Relaxed structures from a DFT study of interstitial Fe in MgAl2O4 (Fd-3m)

They can include metastable forms and reference structures, such as a clean host or a free molecule. Learned potentials proposed many of the starting structures, and made any amorphous part.

A periodic cell (Al24FeMg12O48, charge +2, net moment 4 μB), relaxed in HSE06 with forces of up to 0.15 eV/Å left:
85
Lattice="-8.0847 -4.0424 4.0424 -4.0424 4.0424 8.0847 -4.0424 8.0847 -4.0424" pbc="T T T"
Al -6.043 8.057 -2.06
Al -4.045 6.056 -2.01
O -5.963 6.182 -1.886
O -10.007 3.957 -0.092
O -4.18 6.193 -0.09
O -5.989 8.018 -0.103
Al -2.007 2.018 -0.018
Al -8.107 4.04 0.016
Al -6.058 6.032 0.011
O -3.919 1.894 0.117
O -6.203 4.158 0.111
O -8 6.042 0.117
Mg -6.213 9.965 0.347
Fe -7.929 8.246 0.372
Mg -7.079 1.011 1.002
Mg -11.134 5.044 1.03
O -10.23 1.906 1.93
O -7.997 4.166 1.909
O -6.204 5.949 1.911
O -3.941 0.093 1.97
O -2.123 1.909 1.988
Al -4.067 2.041 1.97
Al -6.075 4.047 2.011
O -8.181 -0.132 2.112
O -5.95 2.136 2.117
O -4.161 3.925 2.111
Al -8.115 6.02 2.091
Al -10.121 8.102 2.064
O -12.251 3.929 2.154
O -10.046 6.181 2.165
O -8.237 7.943 2.194
Mg -5.186 -1.154 2.869
Mg -9.121 3.045 3.026
Mg -5.089 7.101 3.008
O -8.178 -1.907 3.924
O -9.983 -0.122 3.94
O -4.117 2.104 3.91
O -5.95 3.927 3.918
O -10.035 7.977 3.948
Al -8.074 0.013 3.978
Al -6.091 2.05 4.018
Al -4.07 4.068 4.013
O -8.221 6.173 3.963
O -6.07 0.114 4.113
O -7.961 1.921 4.101
Al -12.11 4.03 4.053
Al -10.122 6.081 4.062
Al -8.089 8.092 4.082
O -10.244 4.185 4.151
O -12.168 5.981 4.158
O -6.187 8.19 4.175
O -7.992 9.994 4.18
Mg -11.128 1.01 5.032
Mg -7.071 5.055 5.049
Mg -11.123 9.106 5.075
O -7.901 0.183 5.846
O -6.164 1.926 5.922
O -3.947 4.145 5.917
O -10.247 5.971 5.949
Al -8.069 2.068 6.02
O -12.017 4.168 5.954
O -7.987 8.193 5.98
O -9.983 2.119 6.143
Al -10.116 4.05 6.063
Al -12.113 6.082 6.133
Al -14.166 8.079 6.108
Al -6.074 8.084 6.064
O -8.204 3.944 6.163
O -14.024 6.197 6.229
O -5.956 6.17 6.171
O -12.249 8.008 6.206
Mg -8.958 -0.877 6.871
Mg -5.032 3.013 7.058
Mg -9.107 7.069 7.083
Al -10.117 2.012 8.02
O -8.204 2.113 7.954
O -9.99 3.926 7.971
O -12.247 6.186 8.005
O -12.015 1.89 8.135
Al -8.088 4.028 8.066
Al -14.171 6.053 8.102
O -10.212 -0.046 8.158
O -6.175 4.151 8.202
O -10.273 1.831 9.884
Al -12.165 2.001 10.067

A periodic cell (Al24FeMg12O48, charge +1, net moment 3 μB), relaxed in HSE06 with forces of up to 0.15 eV/Å left:
85
Lattice="-8.0847 -4.0424 4.0424 -4.0424 4.0424 8.0847 -4.0424 8.0847 -4.0424" pbc="T T T"
Al -6.043 8.056 -2.061
Al -4.046 6.054 -2.013
O -5.963 6.173 -1.903
O -10.01 3.947 -0.093
O -4.164 6.17 -0.104
O -5.934 7.976 -0.131
Al -2.005 2.02 -0.017
Al -8.104 4.049 0.019
Al -6.069 6.046 0.006
O -3.911 1.915 0.102
O -6.195 4.155 0.109
O -8.004 5.974 0.116
Fe -7.908 8.276 0.377
Mg -6.279 9.899 0.373
Mg -7.078 1.009 1.003
Mg -11.133 5.046 1.015
O -3.933 0.105 1.897
O -10.225 1.904 1.927
O -7.995 4.166 1.918
O -6.205 5.951 1.908
O -2.12 1.912 1.987
Al -4.066 2.045 1.97
Al -6.08 4.053 2.008
Al -10.103 8.093 2.049
O -8.185 -0.129 2.11
O -5.956 2.141 2.109
O -12.237 3.922 2.132
O -4.166 3.944 2.1
Al -8.123 6.046 2.075
O -10.064 6.168 2.165
O -8.256 7.921 2.248
Mg -5.135 -1.102 2.912
Mg -9.122 3.051 3.026
Mg -5.094 7.098 3.006
O -8.185 -1.905 3.922
O -9.977 -0.12 3.938
O -4.154 2.169 3.885
O -5.961 3.946 3.913
Al -8.064 0.018 3.989
Al -6.08 2.046 4.02
Al -12.118 4.012 4.043
Al -4.075 4.072 4.009
O -8.232 6.149 3.977
O -10.058 7.966 3.961
O -6.142 0.117 4.11
O -7.969 1.934 4.111
Al -10.126 6.077 4.059
Al -8.097 8.079 4.072
O -10.251 4.178 4.155
O -12.172 5.963 4.168
O -6.182 8.189 4.177
O -7.987 9.989 4.181
Mg -11.119 1.009 5.031
Mg -7.074 5.053 5.056
Mg -11.133 9.107 5.072
O -7.914 0.181 5.868
O -6.166 1.929 5.927
O -3.938 4.154 5.924
Al -8.067 2.062 6.023
O -12.019 4.161 5.956
O -10.25 5.963 5.952
O -7.982 8.19 5.971
Al -10.122 4.046 6.065
Al -12.117 6.08 6.13
Al -14.155 8.09 6.106
Al -6.068 8.084 6.063
O -9.986 2.12 6.153
O -8.206 3.943 6.169
O -14.015 6.207 6.233
O -5.949 6.171 6.168
O -12.245 8.001 6.201
Mg -8.959 -0.892 6.905
Mg -5.019 3.007 7.052
Mg -9.11 7.076 7.076
Al -10.112 2.013 8.036
O -8.205 2.119 7.951
O -9.992 3.927 7.967
O -12.243 6.186 8.006
O -12.011 1.899 8.144
Al -8.081 4.039 8.068
Al -14.168 6.052 8.099
O -10.209 -0.035 8.17
O -6.158 4.156 8.186
O -10.246 1.859 9.912
Al -12.15 2.008 10.074

A periodic cell (Al24FeMg12O48, net moment 2 μB), relaxed in HSE06:
85
Lattice="-8.0847 -4.0424 4.0424 -4.0424 4.0424 8.0847 -4.0424 8.0847 -4.0424" pbc="T T T"
Al -4.033 6.06 -2.067
O -5.931 6.169 -1.964
O -4.117 6.161 -0.156
O -5.879 7.935 -0.196
Al -2.023 1.989 -0.074
O -9.967 3.964 -0.095
Al -6.041 6.071 -0.061
Al -8.063 4.069 -0.007
O -3.926 1.91 0.071
O -6.142 4.189 0.078
O -7.955 5.965 0.102
Mg -7.073 1.016 0.99
Mg -11.132 5.087 0.965
Mg -6.653 8.907 1.201
O -2.06 1.868 1.771
Al -1.987 -0.011 1.934
O -3.906 0.114 1.857
O -10.212 1.906 1.873
Al -6.003 4.127 1.95
O -7.942 4.176 1.91
O -6.146 6.01 1.867
Al -3.965 2.015 2.001
Al -8.089 6.075 2.005
O -8.194 -0.092 2.12
O -5.967 2.211 2.055
O -12.195 3.917 2.083
O -4.127 3.952 2.115
O -8.181 7.954 2.133
O -10.019 6.135 2.166
Mg -9.173 3.089 2.961
Mg -5.031 -0.93 3.074
Mg -5.01 7.045 3.055
O -3.49 2.24 3.814
Al -6.409 2.264 3.832
O -8.232 -1.936 3.882
O -10.026 -0.125 3.882
O -5.961 4.022 3.873
O -8.199 6.179 3.918
O -10.023 7.943 3.945
Al -12.095 4.031 3.996
Al -3.947 4.042 4.047
Al -8.09 8.092 4.018
Al -8.153 -0.055 4.054
O -8.114 1.917 4.128
Al -10.109 6.052 4.055
O -6.157 8.21 4.103
O -7.962 9.994 4.119
O -10.224 4.157 4.157
O -12.031 5.95 4.155
O -6.315 -0.074 4.264
Fe -4.738 1.283 4.661
Mg -11.089 1.015 5.024
Mg -11.131 9.122 5.018
Mg -7.096 5.082 5.05
O -12.053 4.17 5.939
O -3.901 4.174 5.944
O -7.966 8.191 5.909
O -8.141 0.072 5.98
O -10.209 5.95 5.952
Al -6.057 8.086 6.026
Al -6.269 -0.09 6.138
O -6.319 1.806 6.066
Al -8.161 1.992 6.103
O -8.21 3.924 6.139
Al -10.119 4.043 6.061
Al -12.087 6.104 6.075
O -5.948 6.186 6.117
O -10.037 2.156 6.182
O -13.958 6.246 6.218
O -12.195 8.01 6.188
Mg -5.043 2.969 6.971
Mg -9.252 -1.086 7.133
Mg -9.08 7.088 7.052
O -8.223 2.167 7.984
O -10.001 3.96 7.957
Al -8.074 4.049 8.05
O -12.205 6.208 7.985
Al -10.094 2.069 8.12
O -6.169 4.115 8.104
Al -14.127 6.094 8.081
O -10.129 0.225 8.239
O -11.989 1.917 8.205
O -10.204 1.973 10.034
Al -10.068 0.063 10.122
Al -12.111 2.033 10.097

A periodic cell (Al24FeMg12O48, charge -1, net moment 1 μB), relaxed in HSE06 with forces of up to 0.12 eV/Å left:
85
Lattice="-8.0847 -4.0424 4.0424 -4.0424 4.0424 8.0847 -4.0424 8.0847 -4.0424" pbc="T T T"
Al -4.015 6.054 -2.052
O -5.911 6.171 -1.97
O -5.867 7.939 -0.186
Al -2.039 1.968 -0.052
O -9.976 3.957 -0.097
Al -6.05 6.091 -0.075
O -4.106 6.154 -0.145
Al -8.068 4.076 -0.015
O -6.143 4.229 0.03
O -3.922 1.878 0.082
O -7.96 5.967 0.096
Mg -7.105 0.981 0.956
Mg -11.107 5.114 0.978
Mg -6.76 8.975 1.127
O -3.882 0.06 1.84
O -2.077 1.84 1.795
O -6.047 2.31 1.847
O -6.134 6.01 1.843
Al -1.972 -0.02 1.929
O -10.195 1.901 1.889
O -7.954 4.192 1.893
Al -5.989 4.159 1.895
Al -8.083 6.08 2.013
O -8.18 -0.116 2.145
Al -4.019 1.946 2.094
O -12.174 3.915 2.092
O -4.114 3.916 2.127
O -9.997 6.095 2.236
O -8.13 7.94 2.168
Al -10.309 7.966 2.158
Mg -9.152 3.083 2.976
Mg -5.049 -0.907 3.083
Mg -5.025 7.038 3.052
Al -6.384 2.276 3.63
O -5.966 4.044 3.814
O -8.263 -1.977 3.891
O -10.017 -0.14 3.897
O -3.472 2.212 3.899
O -8.167 6.158 3.949
Al -12.09 4.021 4.014
O -9.997 7.897 4.007
Al -8.066 8.068 4.039
Al -8.134 -0.089 4.095
O -8.074 1.897 4.125
Al -3.961 4 4.052
Al -10.081 6.024 4.095
O -6.132 8.197 4.143
O -7.943 9.976 4.137
O -10.212 4.134 4.182
O -12.021 5.932 4.176
O -6.346 -0.281 4.384
Fe -4.91 1.132 4.558
Mg -11.081 0.991 5.04
Mg -11.121 9.117 5.018
Mg -7.071 5.041 5.06
O -3.919 4.147 5.944
O -7.952 8.183 5.937
O -8.171 0.044 6.019
O -12.033 4.149 5.957
O -10.203 5.924 5.981
Al -8.129 1.96 6.114
Al -10.109 4.013 6.077
Al -12.095 6.083 6.08
O -5.952 6.174 6.128
O -6.326 1.724 6.214
O -10.024 2.135 6.186
O -8.198 3.898 6.15
O -13.967 6.217 6.224
O -12.203 7.997 6.181
Mg -5.04 2.923 6.972
Mg -9.074 7.067 7.08
Mg -9.286 -1.122 7.167
O -8.241 2.151 8.006
O -10.001 3.934 7.962
O -12.219 6.204 7.977
Al -10.1 2.048 8.13
Al -8.063 4.025 8.057
O -6.155 4.093 8.101
Al -14.124 6.081 8.087
O -11.998 1.904 8.209
O -10.139 0.215 8.252
O -10.219 1.954 10.047
Al -10.077 0.046 10.125
Al -12.119 2.007 10.108
Al -14.128 4.031 10.094

A periodic cell (Al24FeMg12O48, charge -2), relaxed in HSE06:
85
Lattice="-8.0847 -4.0424 4.0424 -4.0424 4.0424 8.0847 -4.0424 8.0847 -4.0424" pbc="T T T"
Al -5.961 8.002 -2.171
Al -3.981 6.037 -2.049
O -5.857 6.131 -1.98
O -5.829 7.926 -0.203
O -3.897 1.816 -0.062
O -9.978 3.959 -0.114
Al -6.042 6.083 -0.078
O -4.084 6.147 -0.145
Al -2.075 1.968 -0.037
Al -8.066 4.08 -0.007
O -6.138 4.231 0.038
O -7.948 5.967 0.069
Mg -7.119 0.972 0.952
Mg -11.083 5.136 0.965
Mg -6.783 8.948 1.096
O -3.781 -0.115 1.721
O -6.147 6.025 1.847
O -2.139 1.784 1.856
O -10.174 1.893 1.882
O -6.383 2.405 1.884
Al -6.011 4.153 1.925
O -8.032 4.273 1.888
Al -8.103 6.105 1.99
O -12.141 3.905 2.073
O -8.186 -0.113 2.158
O -4.164 3.929 2.172
O -10.012 6.124 2.244
Al -10.324 7.987 2.153
O -8.164 7.965 2.158
Al -3.952 1.628 2.509
Mg -9.11 3.068 2.972
Mg -5.021 7.044 3.041
Mg -4.999 -0.868 3.065
Al -6.374 2.27 3.631
O -8.289 -1.966 3.926
O -10.037 -0.145 3.915
O -5.978 4.053 3.868
O -8.173 6.188 3.945
Al -12.072 4.019 4
Al -3.976 4.065 4.05
O -10.006 7.919 4.007
Al -8.07 8.079 4.038
Al -8.15 -0.088 4.103
O -3.402 2.353 4.106
Al -10.086 6.038 4.09
O -6.132 8.196 4.132
O -7.929 9.976 4.127
O -8.076 1.872 4.156
O -10.201 4.14 4.161
O -12.027 5.937 4.164
O -6.364 -0.311 4.381
Fe -4.933 1.069 4.523
Mg -11.134 9.142 5.018
Mg -11.118 0.957 5.075
Mg -7.083 5.072 5.074
O -12.028 4.15 5.944
O -7.939 8.179 5.937
O -8.178 0.042 6.029
O -3.9 4.196 5.959
O -10.209 5.932 5.967
Al -8.135 1.958 6.086
O -8.205 3.877 6.104
Al -10.11 4.013 6.058
Al -12.103 6.086 6.067
O -5.931 6.187 6.114
O -6.307 1.745 6.186
O -10.043 2.141 6.172
O -13.968 6.201 6.217
O -12.201 8.003 6.173
Mg -5.001 2.928 6.935
Mg -9.074 7.061 7.089
Mg -9.315 -1.112 7.182
O -8.227 2.143 7.948
O -9.997 3.946 7.945
Al -8.029 4.027 7.999
O -12.226 6.2 7.951
Al -10.084 2.08 8.126
O -6.084 4.096 8.059
Al -14.115 6.079 8.071
O -10.11 0.273 8.248
O -11.991 1.942 8.218
Al -10.074 0.058 10.112
Al -12.115 2.027 10.131
O -10.209 1.983 10.054
Al -14.125 4.02 10.094

A periodic cell (Al24FeMg12O48, charge +4, net moment 4 μB), relaxed in HSE06 with forces of up to 0.13 eV/Å left:
85
Lattice="-8.0847 -4.0424 4.0424 -4.0424 4.0424 8.0847 -4.0424 8.0847 -4.0424" pbc="T T T"
Al -2.046 4.052 -2.009
Al -4.051 6.094 -2.025
O -6.053 6.224 -1.896
O -9.969 3.972 -0.071
O -4.21 6.263 -0.109
O -6.264 8.053 -0.094
Al -2.071 2.018 -0.027
Al -8.087 3.994 0.044
Al -6.051 6.064 0.008
O -3.994 1.881 0.1
O -6.196 4.223 0.132
O -7.994 6.187 0.111
Mg -7.056 0.98 1.048
Mg -11.12 5.105 0.996
Mg -6.267 8.53 1.819
O -10.228 1.916 1.914
O -2.194 1.914 1.88
Al -4.082 2.075 1.945
O -7.961 4.209 1.909
O -6.18 6.069 1.914
O -3.981 0.09 2.005
Al -2.017 0.054 1.95
Al -6.061 4.062 2.043
O -8.155 8.008 2.026
O -8.236 -0.108 2.146
O -5.971 2.164 2.139
Al -8.104 6.053 2.075
O -9.975 6.18 2.14
Al -10.141 8.069 2.052
O -4.167 3.934 2.171
O -12.292 3.983 2.171
Mg -4.464 -1.803 2.261
Mg -9.074 3.023 3.019
Mg -4.947 6.957 3.163
O -8.245 -1.89 3.943
O -10.087 -0.106 3.932
O -4.178 1.966 3.921
O -8.161 6.201 3.936
O -9.916 7.945 3.88
Al -8.247 -0.02 4.033
Fe -4.127 0.134 4.046
Al -6.136 2.083 4.04
O -5.94 3.925 3.954
Al -12.011 4.089 4.019
Al -10.07 6.052 4.044
O -6.183 8.24 4.01
O -7.971 1.842 4.129
Al -4.028 4.035 4.089
Al -8.072 8.103 4.091
O -5.897 0.123 4.157
O -10.185 4.142 4.179
O -11.988 5.978 4.161
O -7.99 10.015 4.176
Mg -10.958 9.013 4.942
Mg -11.166 1.037 5.057
Mg -7.08 5.045 5.077
O -7.963 0.071 5.91
O -12.186 4.174 5.918
O -6.223 1.88 5.957
O -3.967 4.117 5.969
O -10.225 5.95 5.957
O -7.993 8.222 5.955
Al -8.109 1.992 6.057
Al -10.097 4.034 6.08
Al -12.086 6.142 6.08
O -10.003 2.112 6.186
O -8.203 3.883 6.168
O -5.98 6.199 6.162
O -13.963 6.269 6.222
O -12.206 8.161 6.215
Mg -9.137 -1.052 7.07
Mg -5.079 3.006 7.061
Mg -9.123 7.094 7.086
O -10.027 3.904 7.955
Al -8.121 4.047 8.026
O -12.193 6.198 7.99
Al -10.151 1.975 8.079
O -8.221 2.12 8.114
Al -14.135 6.144 8.132
O -10.233 0.067 8.199
O -12.003 1.847 8.248
O -6.231 4.142 8.183
O -10.284 1.871 9.993
Al -10.178 -0.013 10.113
Al -12.139 2.01 10.143

A periodic cell (Al24FeMg12O48, charge +5, net moment 3 μB), relaxed in DD-RSH-CAM with forces of up to 0.14 eV/Å left:
85
Lattice="-8.0847 -4.0424 4.0424 -4.0424 4.0424 8.0847 -4.0424 8.0847 -4.0424" pbc="T T T"
Al -4.039 6.083 -2.035
O -6.047 6.203 -1.899
O -9.965 3.947 -0.082
O -4.19 6.236 -0.132
O -6.123 8.022 -0.082
Al -2.032 2.012 -0.031
Al -8.079 4.001 0.038
Al -6.018 6.049 -0.007
O -3.973 1.872 0.101
O -6.177 4.202 0.145
O -7.982 6.119 0.085
Mg -7.05 0.978 1.048
Mg -11.122 5.071 0.99
Mg -6.248 8.51 1.829
O -10.229 1.895 1.89
O -2.177 1.902 1.876
Al -4.003 2.121 1.89
O -7.937 4.189 1.913
O -6.176 6.066 1.905
Al -1.985 0.03 1.964
Al -6.039 4.14 2.025
O -8.172 7.98 1.954
Al -10.119 0.014 2.062
O -3.957 0.077 2.055
Al -8.102 6.03 2.063
O -9.98 6.16 2.138
Al -10.197 7.991 2.11
Mg -4.42 -1.862 2.215
O -8.219 -0.091 2.174
O -5.886 2.151 2.246
O -12.276 3.954 2.154
O -4.171 3.97 2.157
Mg -9.144 3.054 3
Mg -4.942 6.968 3.16
O -4.264 2.061 3.834
O -10.07 -0.112 3.946
O -5.963 4.003 3.942
O -8.174 6.204 3.91
O -9.905 7.936 3.876
O -8.223 -1.879 3.951
Fe -4.081 0.031 4.024
Al -6.293 2.238 4.048
Al -12.071 4.081 4.021
O -6.197 8.239 3.973
Al -8.243 -0.003 4.061
O -8.051 1.898 4.15
Al -4.047 4.129 4.073
Al -10.081 6.025 4.054
Al -8.064 8.093 4.096
O -6.131 0.176 4.241
O -10.223 4.145 4.193
O -11.984 5.979 4.17
O -7.995 9.991 4.164
Mg -11.146 1.057 5.044
Mg -10.942 8.982 4.951
Mg -7.106 5.099 5.101
O -6.204 1.812 5.847
O -3.975 4.124 5.948
O -12.172 4.181 5.934
O -7.969 8.208 5.944
O -8.007 0.098 5.962
O -10.218 5.941 5.955
Al -8.182 1.977 6.071
Al -10.112 4.036 6.085
Al -12.082 6.133 6.08
O -10.026 2.127 6.218
O -8.188 3.86 6.172
O -5.957 6.21 6.175
O -13.96 6.26 6.215
O -12.205 8.148 6.211
Mg -9.15 -1.052 7.102
Mg -5.062 3.002 7.058
Mg -9.108 7.091 7.077
O -9.994 3.916 7.969
Al -8.105 4.041 8.015
O -12.183 6.206 7.989
Al -10.148 1.996 8.097
O -8.207 2.117 8.115
Al -14.13 6.128 8.12
O -10.271 0.079 8.201
O -6.231 4.137 8.193
O -11.994 1.893 8.271
O -10.267 1.865 9.998
Al -10.183 -0.025 10.112
Al -12.124 2.035 10.161

A periodic cell (Al24FeMg12O48, charge +3, net moment 5 μB), relaxed in DD-RSH-CAM with forces of up to 0.17 eV/Å left:
85
Lattice="-8.0847 -4.0424 4.0424 -4.0424 4.0424 8.0847 -4.0424 8.0847 -4.0424" pbc="T T T"
Al -4.031 6.08 -2.032
O -6.031 6.203 -1.909
O -9.969 3.957 -0.089
O -4.176 6.218 -0.131
O -6.078 8.003 -0.089
Al -2.045 2.028 -0.001
Al -8.08 4.029 0.031
Al -6.027 6.059 0
O -3.982 1.882 0.134
O -6.186 4.216 0.131
O -7.97 6.108 0.087
Mg -7.063 0.996 1.044
Mg -11.108 5.097 0.989
Mg -6.261 8.53 1.787
O -10.213 1.898 1.893
O -2.189 1.905 1.896
O -7.969 4.213 1.899
O -6.181 6.058 1.904
Al -1.998 0.042 1.986
Al -4.085 2.095 1.981
Al -6.068 4.062 2.035
Al -8.106 6.052 2.047
O -8.154 7.995 1.979
O -8.228 -0.121 2.133
Al -10.106 0.002 2.063
O -3.963 0.08 2.055
O -5.987 2.18 2.132
O -12.268 3.955 2.148
O -9.981 6.19 2.137
O -4.178 3.95 2.155
Mg -4.46 -1.826 2.25
Mg -9.1 3.04 3.021
Mg -4.952 6.942 3.153
O -8.232 -1.9 3.939
O -10.027 -0.113 3.939
O -4.224 2.055 3.902
O -5.968 3.939 3.939
O -8.173 6.204 3.912
O -9.908 7.95 3.862
Al -8.12 -0.014 4.034
Fe -4.181 0.13 4.036
Al -6.16 2.091 4.047
Al -12.087 4.074 4.02
Al -10.086 6.047 4.031
O -6.186 8.237 3.981
Al -4.048 3.999 4.086
Al -8.065 8.096 4.082
O -6.112 0.159 4.195
O -8.003 1.893 4.15
O -10.225 4.151 4.184
O -11.99 5.978 4.17
O -7.977 9.999 4.17
Mg -10.956 9.014 4.924
Mg -11.128 1.022 5.055
Mg -7.089 5.056 5.075
O -12.163 4.176 5.938
O -10.227 5.957 5.95
O -7.965 8.206 5.946
O -7.998 0.107 5.961
O -6.249 1.914 5.987
O -3.965 4.115 5.973
Al -6.141 0.005 6.076
Al -8.125 2.01 6.053
Al -10.113 4.04 6.083
Al -12.08 6.143 6.081
O -10.009 2.129 6.207
O -8.219 3.901 6.185
O -5.977 6.194 6.179
O -13.948 6.26 6.224
O -12.206 8.153 6.197
Mg -9.146 -1.046 7.085
Mg -5.081 3.016 7.078
Mg -9.109 7.088 7.094
O -10.025 3.912 7.965
Al -8.12 4.057 8.038
O -12.189 6.221 7.979
Al -10.162 1.973 8.086
O -8.235 2.142 8.144
Al -14.119 6.133 8.121
O -10.248 0.069 8.203
O -6.237 4.15 8.215
O -12.01 1.838 8.252
O -10.28 1.852 9.983
Al -10.182 -0.023 10.102
Al -12.137 2 10.142

A periodic cell (Al24FeMg12O48, charge +2, net moment 4 μB), relaxed in DD-RSH-CAM with forces of up to 0.15 eV/Å left:
85
Lattice="-8.0847 -4.0424 4.0424 -4.0424 4.0424 8.0847 -4.0424 8.0847 -4.0424" pbc="T T T"
Al -6.037 8.059 -2.065
Al -4.046 6.058 -2.016
O -5.961 6.187 -1.883
O -10.001 3.96 -0.096
O -4.181 6.194 -0.095
O -5.983 8.028 -0.117
Al -2.009 2.02 -0.023
Al -8.105 4.04 0.017
Al -6.051 6.031 0.009
O -3.917 1.893 0.118
O -6.206 4.166 0.113
O -7.992 6.054 0.123
Fe -7.936 8.24 0.345
Mg -6.208 9.967 0.353
Mg -7.078 1.014 1.004
Mg -11.136 5.043 1.029
O -10.234 1.903 1.922
O -7.994 4.172 1.905
O -6.209 5.948 1.905
O -3.935 0.101 1.975
O -2.127 1.906 1.983
Al -4.065 2.047 1.965
Al -6.074 4.051 2.01
O -8.18 -0.137 2.118
O -5.945 2.143 2.124
O -4.165 3.924 2.118
Al -8.119 6.018 2.1
Al -10.13 8.094 2.077
O -12.253 3.927 2.156
O -10.051 6.174 2.175
O -8.266 7.919 2.197
Mg -5.186 -1.15 2.865
Mg -9.121 3.042 3.024
Mg -5.09 7.102 3.005
O -8.184 -1.903 3.919
O -9.983 -0.125 3.933
O -4.107 2.113 3.897
O -5.943 3.923 3.915
Al -8.079 0.011 3.981
Al -6.094 2.054 4.02
Al -4.068 4.073 4.017
O -8.226 6.167 3.964
O -10.04 7.967 3.953
O -6.064 0.12 4.121
O -7.956 1.914 4.106
Al -12.107 4.026 4.053
Al -10.119 6.076 4.065
Al -8.092 8.089 4.071
O -10.247 4.186 4.156
O -12.178 5.97 4.168
O -6.191 8.197 4.173
O -7.984 9.989 4.178
Mg -11.127 1.012 5.036
Mg -7.071 5.052 5.053
Mg -11.123 9.107 5.075
O -7.906 0.174 5.847
O -6.168 1.919 5.92
O -3.942 4.145 5.92
O -10.253 5.966 5.946
Al -8.067 2.061 6.024
O -12.014 4.173 5.952
O -7.982 8.199 5.969
Al -10.119 4.049 6.063
Al -12.111 6.086 6.138
Al -14.162 8.085 6.11
Al -6.073 8.085 6.059
O -9.978 2.12 6.155
O -8.208 3.934 6.166
O -14.01 6.217 6.224
O -5.949 6.173 6.172
O -12.249 8.012 6.215
Mg -8.961 -0.885 6.873
Mg -5.033 3.01 7.056
Mg -9.107 7.074 7.078
Al -10.12 2.014 8.026
O -8.212 2.121 7.956
O -9.987 3.92 7.968
O -12.246 6.19 8.003
O -12.012 1.889 8.137
Al -8.088 4.031 8.065
Al -14.168 6.056 8.096
O -10.216 -0.058 8.165
O -6.181 4.157 8.205
O -10.269 1.833 9.889
Al -12.162 1.997 10.065

A periodic cell (Al24FeMg12O48, charge +1, net moment 3 μB), relaxed in DD-RSH-CAM with forces of up to 0.14 eV/Å left:
85
Lattice="-8.0847 -4.0424 4.0424 -4.0424 4.0424 8.0847 -4.0424 8.0847 -4.0424" pbc="T T T"
Al -6.038 8.058 -2.063
Al -4.043 6.053 -2.023
O -5.957 6.179 -1.901
O -10.004 3.949 -0.098
O -4.167 6.176 -0.113
O -5.924 7.983 -0.144
Al -2.004 2.023 -0.024
Al -8.101 4.054 0.018
Al -6.066 6.049 0.005
O -3.908 1.912 0.108
O -6.196 4.164 0.112
O -8.001 5.981 0.118
Fe -7.919 8.264 0.355
Mg -6.283 9.891 0.382
Mg -7.08 1.015 1.004
Mg -11.132 5.043 1.017
O -3.929 0.111 1.897
O -10.225 1.901 1.919
O -7.992 4.168 1.912
O -6.204 5.952 1.904
O -2.126 1.909 1.982
Al -4.067 2.052 1.97
Al -6.079 4.058 2.008
O -8.185 -0.13 2.117
O -5.952 2.148 2.114
O -12.238 3.915 2.133
O -4.17 3.945 2.102
Al -8.12 6.04 2.079
Al -10.115 8.089 2.06
O -10.062 6.165 2.174
O -8.284 7.898 2.256
Mg -5.14 -1.101 2.907
Mg -9.118 3.047 3.025
Mg -5.09 7.096 3.007
O -8.187 -1.904 3.921
O -9.976 -0.12 3.93
O -4.146 2.176 3.875
O -5.957 3.94 3.911
Al -8.065 0.016 3.992
Al -6.077 2.047 4.021
Al -12.116 4.015 4.043
Al -4.075 4.071 4.01
O -8.237 6.149 3.975
O -10.06 7.952 3.964
O -6.142 0.12 4.119
O -7.963 1.929 4.12
Al -10.123 6.07 4.063
Al -8.096 8.079 4.068
O -10.254 4.175 4.159
O -12.178 5.957 4.173
O -6.183 8.194 4.175
O -7.982 9.988 4.175
Mg -11.121 1.013 5.03
Mg -7.075 5.052 5.056
Mg -11.129 9.105 5.072
O -7.921 0.175 5.873
O -6.17 1.924 5.925
O -3.932 4.16 5.925
Al -8.067 2.057 6.031
O -12.015 4.163 5.957
O -10.255 5.96 5.95
O -7.978 8.193 5.965
Al -10.123 4.046 6.066
Al -12.116 6.082 6.128
Al -14.15 8.091 6.105
Al -6.067 8.085 6.057
O -9.983 2.122 6.16
O -8.209 3.936 6.172
O -14.003 6.22 6.228
O -5.945 6.175 6.168
O -12.244 8.003 6.208
Mg -8.968 -0.897 6.911
Mg -5.023 3.009 7.051
Mg -9.109 7.079 7.074
Al -10.111 2.022 8.038
O -8.209 2.122 7.955
O -9.992 3.928 7.965
O -12.244 6.191 7.998
Al -8.084 4.038 8.069
Al -14.167 6.054 8.094
O -10.216 -0.039 8.177
O -12.002 1.892 8.151
O -6.165 4.165 8.192
O -10.247 1.856 9.912
Al -12.151 2.008 10.076
